Benchmark for D023 HfAl3 (I4/mmm)

Lattice constant c. Measurements give 17.157 Å (diffraction). Calculations give 17.12 Å with PBE0, 17.2 Å with optB88-vdW, 17.12 Å with HSE06, 17.05 Å with r²SCAN, 17.04 Å with revTPSS, 16.89 Å with LDA, 17.05 Å with PBEsol, 17.14 Å with rev-vdW-DF2, 17.2 Å with rVV10, 16.86 Å with HSE06+D3, 17.32 Å with RPBE, 17.04 Å with r²SCAN+rVV10, 17.2 Å with PBE and 17.09 Å with vdW-DF-cx.

Lattice constant a. Measurements give 3.988 Å (diffraction). Calculations give 3.986 Å with rev-vdW-DF2, 3.996 Å with BEEF-vdW, 3.929 Å with LDA, 3.954 Å with PBE+D3, 3.979 Å with vdW-DF-cx, 4.038 Å with vdW-DF2, 3.981 Å with PBE0, 4 Å with PBE, 4.037 Å with BLYP, 3.976 Å with HSE06, 3.973 Å with r²SCAN, 4.008 Å with B3LYP, 3.968 Å with PBEsol and 3.964 Å with r²SCAN+D4.

Density. In the lab it is 6.31 g/cm³ (X-ray). Calculations give 6.42 g/cm³ with PBEsol, 6.42 g/cm³ with revTPSS, 6.39 g/cm³ with r²SCAN, 6.609 g/cm³ with LDA, 6.247 g/cm³ with PBE, 6.42 g/cm³ with r²SCAN+rVV10 and 6.33 g/cm³ with rev-vdW-DF2.

Band gap. Measurements give 0 eV (metallic, no gap). Calculations give 0.00 eV with LDA, 0.00 eV with optB86b-vdW, 0.00 eV with optB88-vdW, 0.00 eV with r²SCAN+rVV10, 0.00 eV with AM05, 0.00 eV with r²SCAN, 0.00 eV with LDA (VWN), 0.00 eV with revTPSS, 0.00 eV with TPSS, 0.00 eV with LAK, 0.00 eV with PBEsol and 0.00 eV with rev-vdW-DF2.

Melting point. Measurements give 1863 K (assessed phase diagram). Calculations give 1780 K with r²SCAN.

Resistivity at 300 K. Experiment gives 16.8 μΩ cm (293 K). Calculations give 11.55 μΩ cm with the Boltzmann equation for a metal (on r²SCAN's electron-phonon coupling, with PBEsol's spin-orbit correction), 11 μΩ cm with r²SCAN and 12 μΩ cm with PBEsol + spin-orbit coupling.